Simulation summary

crystal & symmetry & system & functional & remark & result & experimental value \\
\hline
monoclinic S4 Sn1 Zr1 & Pc & neutral S_Sn, 24-atom host supercell, chemical potentials taken from the elemental phases & LDA & doubtful: it includes the strain energy of another functional's geometry & defect formation energy 1.84 eV & - \\
monoclinic As1 La1 O3 (001) surface & P21/m & 6.1 Å thick film & PBEsol & - & ionization energy 5.11 eV & - \\
cotunnite (PbCl2) & Pnma & Au substituting for Pb, 1 in 8 & PBEsol & - & theoretical width of the largest electronic gap close to E_F 1.946 eV; theoretical occupied-unoccupied gap 0.349 eV & undoped PbCl2 (orthorhombic, Pnma): band gap 4.88 eV (298 K) \\
orthorhombic ordered W0.5Mo0.5 & Cmmm & neutral H_i, supercell of 32 atoms, under molybdenum-rich conditions & r2SCAN & - & defect formation energy 0.71 eV & - \\
monoclinic B2 Ba2 Ca1 O6 (100) surface & C2/m & 4.2 Å thick film & HSE06@PBE & - & theoretical minimum direct band gap 3.709 eV & - \\
monoclinic ordered MoS1.5Te0.5 & P21/m & isolated sheet, 1L & vdW-DF-cx & doubtful & ionization energy 5.15 eV & - \\
L10 PtZn & P4/mmm & (110) surface, 14.2 Å film & PBE & - & E_vac − E_F 4.68 eV & - \\
tetragonal Zn3P2 & - & neutral V_P (site 3 of 3), supercell of 40 atoms, under phosphorus-rich conditions & PET-MAD-S 1.6 (machine-learned potential) & - & defect formation energy 2.65 eV & - \\
ferroelectric NaNO2 & - & - & PBE & - & lattice constant a 3.642 Å; b 5.475 Å; c 5.609 Å; crystallographic density D_x 2.048 g/cm^3; average nearest-neighbour interatomic distance 1.584 Å; shortest nearest-neighbor distance 1.273 Å & a = 3.642, b = 5.375, c = 5.653 Å (diffraction, on the paper's own axes), density 2.168 g/cm³ (β, 298 K) \\
hexagonal As1 Br1 Ca1 Cd1 (11-20) surface & P-6m2 & 9.6 Å thick film & HSE06 & - & ionization energy 4.90 eV & - \\
C11b Cr2Al & - & - & PBEsol & - & lattice constant a 2.921 Å; c 8.574 Å; crystallographic density D_x 5.945 g/cm^3; average nearest-neighbour interatomic distance 2.434 Å; shortest nearest-neighbor distance 2.349 Å & a = 3.005, c = 8.649 Å (C11b), density 5.633 g/cm³ (X-ray) \\
rhombohedral ordered In0.5Al1.5O3 & R3 & neutral O_i, supercell of 40 atoms & PBE & - & displacement d_max of the most displaced host atom 0.660 Å & - \\
monoclinic ordered Sn0.5Ge0.5Se0.5Te0.5 & Pm & - & HSE06@PBE & - & theoretical energy band gap 0.62 eV & - \\
AlZr & P-6m2 & (11-20) surface, 6.1 Å film & EAM (force field) & - & E_surf 1.31 J m-2 & - \\
VMoGe4 & P21/m & (010) surface, 5.2 Å film & PBE & - & E_surf 1.57 J m-2 & - \\
hexagonal Ga1 Pt1 Y1 (10-10) surface & P-62m & 6.3 Å thick film & PBEsol & - & E_vac − E_F 3.14 eV & - \\
L11 NiCu & R-3m & (11-20) surface, 6.2 Å film & PBEsol & - & D(E) averaged from about 0.2 eV below to about 0.2 eV above E_F 1.233 states/eV per atom & - \\
hexagonal C1 Mo2 N2 Nb1 & P-6m2 & neutral C_i, supercell of 24 atoms & PBEsol & - & D(E) averaged from about 0.4 eV below to about 0.4 eV above E_F 0.288 states/eV per atom & - \\
monoclinic Ge1 P1 & C2/m & isolated sheet, 2 layers thick & PBE+D3(BJ) & - & cleaving energy 0.55 J m-2 & - \\
TaMo4 & Fmmm & (010) surface, 6.8 Å film & PW91 & - & E_vac − E_F 4.44 eV & - \\
rhombohedral ordered PbHf0.5Zr0.5O3 & R3m & neutral H_i, supercell of 30 atoms & HSE06@PBE & doubtful & theoretical width of the largest electronic gap close to E_F 1.046 eV & - \\
ZrTi2N3 & P-3m1 & - & PBEsol & - & D(E) averaged from about 0.4 eV below to about 0.4 eV above E_F 0.373 states/eV per atom & - \\
monoclinic S4 Ta1 W1 & Cm & isolated sheet, 1L & PET-OMat-S (machine-learned potential) & doubtful: it includes the strain energy of another functional's geometry & formation enthalpy -0.94 eV/atom & - \\
gamma-GaSe & R3m & isolated sheet, 2 layers thick & r2SCAN+D3(BJ) & - & ionization energy 5.76 eV & GaSe (phase not stated): ionisation energy 5.4 eV \\